When trigonal TiTaNb2N4 in P3m1, #156 is calculated with LDA, the density of states within about 0.2 eV of the Fermi level is 0.268 states/eV per atom. We ran LDA on CdTiO2S in P4/mmm and found that its density of states within about 0.2 eV of the Fermi level is 0.142 states/eV per atom. We ran SCAN on trigonal MoRu2Ir2Al4 in P3m1, #156 (+3% uniaxial strain along [0001], other dimensions held) and found that its density of states within about 0.2 eV of the Fermi level is 0.674 states/eV per atom, its energy relative to the unstrained cell is 10.71 meV/atom and its uniaxial stress, positive in tension is 6.831 GPa. We ran GGA-PBEsol on Fe3N in P6322 (+2% biaxial strain in the (11-20) plane) and found that its density of states within about 0.2 eV of the Fermi level is 0.865 states/eV per atom, its spin polarisation near the Fermi level is -39.54 %, its largest spin moment on one atom is 2.050 μB and its mean in-plane stress, positive in tension is 6.800 GPa. Measurements on unstrained Fe3N (P6322) find an ordered moment of 2 μB (powder, for Fe, SQUID magnetometry). We ran GGA-PBEsol on orthorhombic PdNiS2 in Pmm2, #25 (remark: doubtful) and found that its density of states within about 0.2 eV of the Fermi level is 0.258 states/eV per atom. We ran LDA on tetragonal ZrCrN2 in P4/mmm, #123 (+2.25% biaxial strain in the (001) plane, other dimensions held) and found that its density of states within about 0.2 eV of the Fermi level is 0.371 states/eV per atom, its mean Fermi velocity is 5.511 10⁵ m/s, its spin polarisation near the Fermi level is 30.01 %, its largest spin moment on one atom is 2.962 μB, its energy relative to the unstrained cell is 20.39 meV/atom and its mean in-plane stress, positive in tension is 13.03 GPa. When cubic CuZn in Pm-3m, #221 (on the lattice of AuZn) is calculated with GGA-PBEsol, the density of states within about 0.2 eV of the Fermi level is 0.279 states/eV per atom and the mean Fermi velocity is 13.14 10⁵ m/s. We ran GGA-PBEsol on orthorhombic HfCrTiN3 in Imm2, #44 and found that its density of states within about 0.2 eV of the Fermi level is 0.353 states/eV per atom, its spin polarisation near the Fermi level is -18.79 % and its largest spin moment on one atom is 2.177 μB. We ran TPSS on hexagonal NbCrGe in P-62m, #189 (+4.5% uniaxial strain along [0001]) (remark: doubtful) and found that its density of states within about 0.2 eV of the Fermi level is 0.622 states/eV per atom. When a sheet of NbS2 (+3% biaxial strain in its plane) is calculated with GGA-PBE, the density of states within about 0.2 eV of the Fermi level is 0.664 states/eV per atom. We ran LDA on cubic Ir3RhAl4 in Im-3m, #229 (remark: doubtful) and found that its density of states within about 0.2 eV of the Fermi level is 0.285 states/eV per atom. We ran GGA-PBE on FeCo3PtNi3 in P-4m2 and found that its density of states within about 0.2 eV of the Fermi level is 1.022 states/eV per atom, its spin polarisation near the Fermi level is -67.24 % and its largest spin moment on one atom is 2.759 μB. We ran GGA-PBEsol on cubic SnPt3 in Pm-3m, #221 (on the lattice of VPt3) and found that its density of states within about 0.2 eV of the Fermi level is 0.276 states/eV per atom. We ran GGA-PBEsol on CdTi2SiO6 in P-3m1 and found that its density of states within about 0.2 eV of the Fermi level is 0.362 states/eV per atom. When monoclinic ordered Ta0.5Nb0.5W in P2/m, #10 (-1% uniaxial strain along [100]) is calculated with vdW-DF-cx, the density of states within about 0.2 eV of the Fermi level is 0.653 states/eV per atom. We ran r2SCAN+rVV10 on rhombohedral NiFe in R-3m, #166 and found that its density of states within about 0.2 eV of the Fermi level is 0.913 states/eV per atom, its mean Fermi velocity is 3.600 10⁵ m/s, its spin polarisation near the Fermi level is -71.19 % and its largest spin moment on one atom is 2.868 μB. Measurements on Fe0.5Ni0.5 (alloy, Fm-3m) find an ordered moment of 2.54 μB (single crystal, for Fe, 300 K, disordered, neutron scattering).